First-principles data

| Compound | Symmetry | Method | Result | experiment |
|---|---|---|---|---|
| rubidium chromium selenide RbCr3Se3 | #176 | r2SCAN meta-GGA | largest magnetic moment from the spin density integrated over an atomic sphere 3.25 Bohr magnetons | - |
| intermetallic Sc4Co3Ag | #123 | r2SCAN meta-GGA | largest magnetic moment from the spin density integrated over an atomic sphere 1.27 Bohr magnetons | - |
| gold indium plutonium oxide AuIn2PuO8 | #12 | r2SCAN+U | largest magnetic moment from the spin density integrated over an atomic sphere 1.09 Bohr magnetons | - |
| ordered Cs1.5K0.5MnCl4 | #164 | r2SCAN+U+rVV10 | largest magnetic moment from the spin density integrated over an atomic sphere 4.28 Bohr magnetons | - |
| magnesium manganese gold nitride MgMn2AuN | #123 | r2SCAN meta-GGA | largest magnetic moment from the spin density integrated over an atomic sphere 3.39 Bohr magnetons; average spin splitting within 1 eV below the valence band maximum 0.477 eV; average spin splitting in the lowest 1 eV of unoccupied states 0.39 eV; maximal spin polarization P of the charge current 15 %; E(best non-AM order) − E(best AM order) 38 meV per magnetic atom | - |
| sodium iron tantalum selenide NaFeTaSe3 | #11 | r2SCAN meta-GGA | largest magnetic moment from the spin density integrated over an atomic sphere 2.73 Bohr magnetons | - |
| Pd2N2F3 | #12 | r2SCAN+rVV10 | largest magnetic moment from the spin density integrated over an atomic sphere 0.34 Bohr magnetons | - |
| rubidium lanthanum uranium selenide Rb4La3USe8 | #166 | r2SCAN+rVV10 | largest magnetic moment from the spin density integrated over an atomic sphere 2.72 Bohr magnetons | - |
| intermetallic Sc4Co3Ir | #47 | r2SCAN meta-GGA | largest magnetic moment from the spin density integrated over an atomic sphere 1.24 Bohr magnetons | - |
| cesium protactinium neptunium sulfide Cs3PaNp2S6 | #12 | r2SCAN+rVV10 | largest magnetic moment from the spin density integrated over an atomic sphere 3.72 Bohr magnetons | - |
| CoSrTeO6 | #5 | r2SCAN+U | largest magnetic moment from the spin density integrated over an atomic sphere 0.94 Bohr magnetons | - |
| intermetallic Zr2Fe2In | #65 | r2SCAN meta-GGA | largest magnetic moment from the spin density integrated over an atomic sphere 2.26 Bohr magnetons | - |
| potassium manganese actinium chloride KMnAcCl6 | #163 | r2SCAN+U+rVV10 | largest magnetic moment from the spin density integrated over an atomic sphere 4.51 Bohr magnetons | - |
| strontium iron silicide SrFe2Si2 | #139 | r2SCAN meta-GGA | largest magnetic moment from the spin density integrated over an atomic sphere 2.12 Bohr magnetons | - |
| vanadium sulfide V2S9 | #15 | r2SCAN+rVV10 | largest magnetic moment from the spin density integrated over an atomic sphere 0.71 Bohr magnetons | - |
| intermetallic ScMnRu | #74 | r2SCAN meta-GGA | largest magnetic moment from the spin density integrated over an atomic sphere 3.34 Bohr magnetons; average spin splitting within 1 eV below the valence band maximum 0.160 eV; average spin splitting in the lowest 1 eV of unoccupied states 0.22 eV; maximal spin polarization P of the charge current 27 %; E(best non-AM order) − E(best AM order) 77 meV per magnetic atom | - |
| intermetallic LuCr4Al8 | #139 | r2SCAN meta-GGA | largest magnetic moment from the spin density integrated over an atomic sphere 2.84 Bohr magnetons; E(best non-AM order) − E(best AM order) -207 meV per magnetic atom | - |
| lanthanum cobalt gallium nitride LaCoGaN | #129 | r2SCAN meta-GGA | largest magnetic moment from the spin density integrated over an atomic sphere 0.45 Bohr magnetons | - |
| MnTe2 | Pnnm | r2SCAN meta-GGA | largest magnetic moment from the spin density integrated over an atomic sphere 4.34 Bohr magnetons; average spin splitting within 1 eV below the valence band maximum 0.071 eV; average spin splitting in the lowest 1 eV of unoccupied states 0.089 eV; maximal spin polarization P of the charge current 38 %; E(best non-AM order) − E(best AM order) 28 meV per magnetic atom | MnTe2 (cubic, Pa-3): ordered moment 5 μB (for Mn, 4.2 K) |
| double perovskite OsLa2LiO6 | - | r2SCAN meta-GGA | largest magnetic moment from the spin density integrated over an atomic sphere 1.33 Bohr magnetons; E(best non-AM order) − E(best AM order) -2.3 meV per magnetic atom | ordered moment 1.81 μB (for Os, at 3.5 K, by neutron diffraction, on a powder) |
| MoOSeCl7 | #2 | r2SCAN+U+rVV10 | largest magnetic moment from the spin density integrated over an atomic sphere 0.39 Bohr magnetons | - |
| chromium iridium silicide Cr5Ir6Si | #71 | r2SCAN meta-GGA | largest magnetic moment from the spin density integrated over an atomic sphere 2.71 Bohr magnetons | - |
| sodium gadolinium oxide NaGdO2 | #141 | r2SCAN meta-GGA | largest magnetic moment from the spin density integrated over an atomic sphere 6.86 Bohr magnetons | - |
| Fe3O5B | #55 | r2SCAN+U | largest magnetic moment from the spin density integrated over an atomic sphere 3.97 Bohr magnetons; E(best non-AM order) − E(best AM order) -12 meV per magnetic atom | Fe3O5B (low-temperature charge-ordered ludwigite, doubled c, Pnma): ordered moment 2.74 μB (for Fe, 10 K, neutron powder diffraction) |